HSE06 run on ZrO2 (I4/m) finished: theoretical least direct gap = 5.89 eV [expt.: ZrO2 (monoclinic, P21/c): smallest direct gap = 5.3 eV (electron energy loss spectroscopy)]
r²SCAN run on Fe2MnSi (P4/mmm) finished: volume = 11.6 Å³ per atom [expt.: Fe2MnSi (Fm-3m): volume = 10.92 Å³/atom (diffraction)]